{"compound": "orthorhombic V-Cr-Fe compound V6CrFe", "space_group": "Cmmm", "system": "at 5 GPa", "method": "r²SCAN", "average volume per atom [Å³ per atom]": 12}
{"compound": "Ag7AuCd2Sb", "space_group": "Cm", "method": "PBEsol", "average volume per atom [Å³ per atom]": 18}
{"compound": "hexagonal potassium peroxide", "space_group": "P63/mmc", "method": "PBEsol+D3(BJ)", "average volume per atom [Å³ per atom]": 16, "measured": "KO (Cmce): volume 19.10 Å³/atom (diffraction)"}
{"compound": "cubic cesium potassium bismuth bromide Cs2KBiBr6", "space_group": "Fm-3m", "method": "HSE06", "average volume per atom [Å³ per atom]": 43}
{"compound": "NbW4PtAl2", "space_group": "Pm", "method": "PBEsol", "average volume per atom [Å³ per atom]": 15}
{"compound": "monoclinic Fe-Co-Pd-Ni compound FeCoPd4Ni10", "space_group": "C2/m", "system": "+1% uniaxial strain along [010]", "method": "PET-OMat-S (machine-learned potential)", "average volume per atom [Å³ per atom]": 12}
{"compound": "orthorhombic iron platinum nickel silicide FePtNi2Si5", "space_group": "Imm2", "method": "PBEsol", "average volume per atom [Å³ per atom]": 13}
{"compound": "trigonal scandium uranium cobalt germanide Sc3UCo6Ge2", "space_group": "P3m1", "system": "+1% biaxial strain in the (0001) plane", "method": "PET-OMat-S (machine-learned potential)", "average volume per atom [Å³ per atom]": 15}
{"compound": "monoclinic C4H6N6O3", "space_group": "C2/c", "system": "at 2 GPa", "method": "r2SCAN+D3(BJ)", "average volume per atom [Å³ per atom]": 8, "measured": "C4H6N6O3 (C2/c) at ambient pressure: volume 9.76 Å³/atom (100 K, diffraction)"}
{"compound": "monoclinic Pt-Pd-Cu compound PtPd2Cu6", "space_group": "C2/m", "method": "MACE-MPA-0 (machine-learned potential)", "average volume per atom [Å³ per atom]": 13}
{"compound": "orthorhombic Pd-In compound Pd2In", "space_group": "Pnma", "method": "PBEsol", "average volume per atom [Å³ per atom]": 16}
{"compound": "hexagonal ZrPo", "space_group": "P63/mmc", "method": "HSE06", "average volume per atom [Å³ per atom]": 26, "measured": "volume 24.30 Å³/atom (diffraction)"}
{"compound": "tetragonal cesium silver phosphide CsAg2P", "space_group": "I41/amd", "method": "PBEsol", "average volume per atom [Å³ per atom]": 36}
{"compound": "In3Al3As5Sb", "space_group": "P3m1", "method": "PET-MAD-S 1.6 (machine-learned potential)", "average volume per atom [Å³ per atom]": 27}
{"compound": "monoclinic Pd-Ag compound Pd5Ag", "space_group": "C2/m", "system": "-1% biaxial strain in the (001) plane", "method": "r²SCAN", "average volume per atom [Å³ per atom]": 15}
{"compound": "orthorhombic calcium zinc oxide CaZn2O3", "space_group": "Immm", "method": "rigid-ion Morse (force field)", "average volume per atom [Å³ per atom]": 11}
{"compound": "trigonal In3Ga4BSb8", "space_group": "P3m1", "method": "PET-OMAD-S (machine-learned potential)", "average volume per atom [Å³ per atom]": 29}
{"compound": "tetragonal dichromium boride", "space_group": "I4/mcm", "system": "-1% biaxial strain in the (001) plane", "method": "r²SCAN", "average volume per atom [Å³ per atom]": 9, "measured": "unstrained Cr2B (I4/mcm): volume 9.67 Å³/atom (diffraction)"}
{"compound": "tetragonal LiAgPb2Te2F2", "space_group": "P-4m2", "method": "PET-MAD-S 1.6 (machine-learned potential)", "average volume per atom [Å³ per atom]": 22}
{"compound": "hexagonal cobalt silicide Co3Si", "space_group": "P63/mmc", "method": "PET-OMat-S (machine-learned potential)", "average volume per atom [Å³ per atom]": 11}
{"compound": "face-centered cubic krypton", "method": "r2SCAN+D3(BJ)", "average volume per atom [Å³ per atom]": 46}
{"compound": "PtZn7Ni", "space_group": "Fmm2", "method": "r²SCAN", "average volume per atom [Å³ per atom]": 14}
{"compound": "tetragonal Tl2AsBi", "space_group": "I-42d", "method": "SevenNet-0 (machine-learned potential)", "average volume per atom [Å³ per atom]": 38}
{"compound": "orthorhombic Mn3Al3SiGe2", "space_group": "Fmm2", "method": "r²SCAN", "average volume per atom [Å³ per atom]": 12}